Simulation summary

MACE-MPA-0 (machine-learned potential) run on Zn4YBa [Immm], in the unit cell of CaYZn4 (remark: without LO-TO splitting) finished: ω_max(Γ) = 180 cm^-1
r2SCAN meta-GGA run on LaN (lanthanum nitride) [F-43m] finished: average volume per atom = 22.0 Å^3/atom [lab value: LaN (Fm-3m): volume = 18.62 Å³/atom (diffraction)]